1. TiSiO4 [Cmmm, No. 65]: r2SCAN+rVV10 computed lowest direct bandgap 1.500 eV
2. AgTaO3 [Pm-3m], on the lattice of KTaO3: hybrid DFT (HSE06) computed lowest direct bandgap 3.740 eV, directionally averaged hole effective mass (harmonic mean) 1.492 mₑ, G_VRH 101.2 GPa, Hill Young's modulus E_H 260.9 GPa, elastic stiffness coefficient c11 421.5 GPa, elastic stiffness coefficient c12 97.56 GPa
3. La2Sn2O7 [Fd-3m], +3% uniaxial strain along [110], other dimensions held: hybrid DFT (HSE06) computed lowest direct bandgap 4.136 eV, strain energy 10.30 meV atom⁻¹, uniaxial stress σ (positive in tension) 7.954 GPa; vs measured: unstrained La2Sn2O7 (pyrochlore, Fd-3m): band gap = 4.5 eV
4. Ga2Al2NAs3 [P3m1, No. 156]: B3PW91 computed lowest direct bandgap 0.439 eV
5. CaBi2O6 [P-31m, No. 162]: M11 computed lowest direct bandgap 7.811 eV
6. Sr3PbH2 [Cmcm, No. 63], lattice parameters set to Ca3PbH2 values: hybrid DFT (HSE06) computed lowest direct bandgap 0.582 eV, G_VRH 25.45 GPa, Hill Young's modulus E_H 66.59 GPa, Hill-averaged Poisson ratio 0.308, isotropic aggregate V_P 3.971 km/s, transverse elastic wave velocity in the polycrystal 2.091 km/s
7. Li3NbS2Se2 [Cmm2, No. 35], biaxially strained by +1.6% in the (100) plane: hybrid DFT (HSE06) computed lowest direct bandgap 3.750 eV
8. TiPt2Se6 [C2/m, No. 12], lattice parameters set to SnPt2Se6 values: r2SCAN+D3(BJ) computed lowest direct bandgap 0.479 eV
9. Ba3SrPb2O6 [P-3m1]: r2SCAN+rVV10 computed lowest direct bandgap 3.057 eV
10. C10H16N2O2 [P-1, No. 2]: evGW@r2SCAN computed lowest direct bandgap 6.168 eV
11. C4H4Cl2 [P-1, No. 2], under 3 GPa pressure: HSE06+D3 computed lowest direct bandgap 3.281 eV
12. Sr4Bi2O [I4/mmm, No. 139]: vdW-DF-C09 computed lowest direct bandgap 1.107 eV
13. C8H4N2 [P2_1/c, No. 14]: HSE06+D3 computed lowest direct bandgap 4.346 eV
14. NaLiRaSnSe4 [I-4], -2.4% biaxial strain in the (001) plane, other dimensions held: DD-r2SCANH computed lowest direct bandgap 3.516 eV, median optical transition energy E_med 7.093 eV
15. Ca2Ga2O5 [Ima2], +2% biaxial strain in the (001) plane: GW (G₀W₀@HSE06) computed lowest direct bandgap 4.395 eV
16. CuGaSnSe4 [I-4, No. 82], biaxially strained by -1% in the (001) plane: hybrid DFT (HSE06) computed lowest direct bandgap 1.566 eV, strain energy 0.958 meV atom⁻¹, mean in-plane normal stress in the tension-positive convention -0.526 GPa
17. BaPbSc4O8 [F-43m, No. 216]: B3LYP computed lowest direct bandgap 4.641 eV
18. Bi2Sb2STe5 [P2/m], +0.5% biaxial strain in the (001) plane: HSE06+D3 computed lowest direct bandgap 0.441 eV, strain energy 0.347 meV atom⁻¹, mean in-plane normal stress in the tension-positive convention 0.361 GPa
19. C4H9NO2Se [P-1, No. 2], lattice parameters set to C4H9NO2S values: r2SCANh computed lowest direct bandgap 5.143 eV
20. C4H6N2Te2Ge [Pmmn], at 1 GPa: r2SCAN+D3(BJ) computed lowest direct bandgap 2.588 eV
21. LiAgCrO4 [I-4, No. 82], +2.4% uniaxial deformation along [001]: DFT (LDA) computed lowest direct bandgap 1.786 eV
22. C22H12N2O2S [P-1, No. 2], under 1 GPa pressure: HSE06+D3(BJ) computed lowest direct bandgap 1.407 eV
23. HgZn2S2Se [R3m, No. 160]: hybrid DFT (HSE06) computed lowest direct bandgap 1.040 eV
24. CdAl4SbAs3Se [Pm], +1.5% biaxial strain in the (100) plane: hybrid DFT (HSE06) computed lowest direct bandgap 1.516 eV, directionally averaged hole effective mass (harmonic mean) 0.305 mₑ, strain energy 4.667 meV atom⁻¹, mean in-plane normal stress in the tension-positive convention 2.020 GPa
25. SnO [Pmn2_1, No. 31]: HSEsol computed lowest direct bandgap 2.701 eV; vs measured: SnO (P4/nmm): smallest direct gap = 2.5 eV
26. Bi3AsS2Te4 [R3m, No. 160], lattice parameters set to Bi3SbS2Te4 values: rev-vdW-DF2 computed lowest direct bandgap 0.240 eV
27. TlSeO2F [P2_1/m, No. 11], lattice parameters set to KSeO2F values: PBEsol0 computed lowest direct bandgap 4.376 eV
28. C16H8Se3 [P2_12_12_1, No. 19], lattice parameters set to C16H8S3 values: HSE06+D3(BJ) computed lowest direct bandgap 3.420 eV, directionally averaged hole effective mass (harmonic mean) 2.826 mₑ
29. α-AgSbS2 [C2/c], +1.2% biaxial strain in the (100) plane: HSE06@PBE computed lowest direct bandgap 2.317 eV; vs measured: unstrained AgSbS2 (miargyrite, C2/c): band gap = 1.7 eV
30. ZnSnO3 [R32, No. 155], lattice parameters set to ZnPbO3 values: HSEsol computed lowest direct bandgap 2.841 eV; vs measured: unstrained ZnSnO3 (R-3): optical gap = 3.7 eV (at an unstated temperature, by optical absorption)
31. MgSbTe2Br [C2/m, No. 12], lattice parameters set to MgSbTe2I values: hybrid DFT (HSE06) computed lowest direct bandgap 1.822 eV
32. beta-GaS, uniaxially strained by +1.5% along [11-20], zero transverse strain: optB88-vdW computed lowest direct bandgap 1.556 eV; vs measured: unstrained GaS (P63/mmc): smallest direct gap = 2.92 eV (modulated reflectance at room temperature)